Computed values

## trigonal RbNaGeF₆ (space group #156)
DFT (PBE) results
mean atomic volume: 17.1 Å3/atom

## trigonal ScAlN₂ (space group #156)
PBEsol0 results
calculated minimum direct band gap: 5.289 eV

## TaNbC2 (space group Pmma)
DFT (PBEsol) results
lowest zone-center optical phonon frequency (negative if imaginary): 117.5 cm⁻¹

## orthorhombic Mn₅FeSn₂ (space group #38), +2% strain along the [010] axis, no transverse cell relaxation
PET-OMat-S (machine-learned potential) results
E(ε) − E(0): 4.177 meV per atom
σ (uniaxial, tension positive): 4.723 GPa

## rhombohedral RhCo₃ (space group #166)
DFT (r2SCAN) results
total magnetic moment per atom: 1.61 μ_B/atom

## α-CsCl (space group #221), -1% biaxial strain parallel to (111)
SevenNet-0 (machine-learned potential) results
E(ε) − E(0): 0.367 meV per atom
average in-plane stress (tensile positive): -0.156 GPa

## Fe₂SbPSe₆, 2D form
DFT (PBEsol) results
average distance from each atom to its closest neighbor: 2.332 Å
thickness between the outermost atoms: 3.341 Å
length of lattice vector a: 6.227 Å
average Fe-site bond length (6 nearest neighbors): 2.389 Å

## hexagonal MnS (space group #194)
PET-OMat-S (machine-learned potential) results
ΔH_f: -0.53 eV/atom
experiment: MnS (Fm-3m): formation enthalpy -213.4 kJ/mol (298 K, Mills's evaluation of mainly calorimetric measurements)

## trigonal In₃Ga₂AlP₆ (space group #156)
PET-OMat-S+D3(BJ) (machine-learned potential) results
G_VRH: 36.62 GPa
isotropic Young's modulus in the Voigt–Reuss–Hill (VRH) scheme: 93.91 GPa
C11: 121.6 GPa
C12: 49.96 GPa
C13: 38.13 GPa
C33: 152.3 GPa

## rock-salt BaSe (space group #225)
PET-OMat-S (machine-learned potential) results
G_VRH: 20.70 GPa
isotropic Young's modulus in the Voigt–Reuss–Hill (VRH) scheme: 51.95 GPa
C11: 78.62 GPa
C12: 13.63 GPa
C44: 15.18 GPa
ν_H: 0.255

## monoclinic ZrTiPd₂Si₄ (space group #6), [010], [001] shear strain component = +4.5%
DFT (PBEsol) results
density of states N(E) averaged over approximately E_F ± 0.2 eV: 0.423 states/eV per atom
E(ε) − E(0): 7.327 meV per atom
shear stress component: 3.442 GPa

## monoclinic HfZrMo₂N₄ (space group #8)
PET-OMat-S (machine-learned potential) results
mean atomic volume: 10.9 Å3/atom

## ScAlO3 (space group Cm)
DFT (LDA) results
mean atomic volume: 10.4 Å3/atom
experiment: ScAlO3 (Pnma): volume 9.30 Å³/atom (293 K, diffraction)

## monoclinic WMoTe₄ (space group #8), +1% biaxial strain parallel to (100)
rev-vdW-DF2 results
mean atomic volume: 26.1 Å3/atom

## TiSSe, 2D form
DFT (PBE) results
lowest zone-center optical phonon frequency (negative if imaginary): 119.6 cm⁻¹

## Co2NiSi6 (space group P-3m1), -2.4% biaxial strain in the (0001) plane
DFT (PBEsol) results
remark: doubtful
E(ε) − E(0): 16.30 meV per atom

## cubic perovskite CsCdBr3 (space group Pm-3m)
SCAN results
calculated minimum direct band gap: 1.742 eV
experiment: CsCdBr3 (P63/mmc): optical gap 4.1 eV (experimental value quoted from earlier work)

## tetragonal LiCu₂Al₂ (space group #129)
DFT (PBE) results
remark: doubtful
density of states N(E) averaged over approximately E_F ± 0.2 eV: 0.404 states/eV per atom

## orthorhombic SnSi₅C₄Ge₂ (space group #25)
DFT (PBE) results
density of states N(E) averaged over approximately E_F ± 0.4 eV: 0.155 states/eV per atom

## Sb2WSe6 (space group Aea2)
DFT (PBEsol) results
mean atomic volume: 26.3 Å3/atom

## tetragonal CuAgCl₂ (space group #115), under 1 GPa
PBE0 results
calculated band gap E_g: 2.78 eV

## wurtzite InN (space group #186), -0.75% biaxial strain parallel to (101̄0)
GFN1-xTB (tight binding) results
remark: without LO-TO splitting
ω_max(Γ): 436 cm⁻¹
experiment: InN (F-43m): highest zone-centre phonon 457 cm⁻¹ (film, Raman scattering)

## Ni (space group Fm-3m)
DFT (LDA) results
density of states N(E) averaged over approximately E_F ± 0.2 eV: 1.669 states/eV per atom
⟨v_F⟩: 2.821 10⁵ m/s
electron spin polarization in an energy window around E_F: -77.28 %
G_VRH: 110.9 GPa
isotropic Young's modulus in the Voigt–Reuss–Hill (VRH) scheme: 290.3 GPa
C11: 342.5 GPa
experiment: shear modulus 76 GPa (fcc), Young's modulus 218 GPa (mean of published measurements), C11 244 GPa (fcc, single crystal)

## half-Heusler LiMgP
DFT (PBEsol) results
CBM effective mass: 0.31 m0

## KSrCO3F (space group P-6m2)
DFT (PBE) results
remark: doubtful
hole conductivity effective mass (directional harmonic mean): 1.961 m0

## orthorhombic AlB₃P₄ (space group #25)
DFT (LDA) results
calculated band gap E_g: 0.00 eV

## ZrTiSe4 (space group Pmmn)
SevenNet-0 (machine-learned potential) results
remark: doubtful: it relaxed to a cell whose proportions differ from the given one's by over 8%
mean atomic volume: 29.4 Å3/atom
experiment: ZrTiSe4 (P2/m): volume 23.13 Å³/atom (diffraction)

## ZrNBr, 2D form, ε_biax = +2% in plane
SevenNet-l3i5+D3(BJ) (machine-learned potential) results
lowest zone-center optical phonon frequency (negative if imaginary): 39.44 cm⁻¹

## Mn2NiGaN (space group P4/mmm)
SevenNet-l3i5 (machine-learned potential) results
ΔH_f: -0.29 eV/atom

## tetragonal MgAl₂HfO₆ (space group #121)
WC results
calculated minimum direct band gap: 3.018 eV

## tetragonal HfZr₃O₈ (space group #115), uniaxial [001] strain of -3%
r²SCANh results
calculated band gap E_g: 5.26 eV

## monoclinic V₃Mn₃Sn₂ (space group #6)
MACE-MPA-0 (machine-learned potential) results
mean atomic volume: 14.9 Å3/atom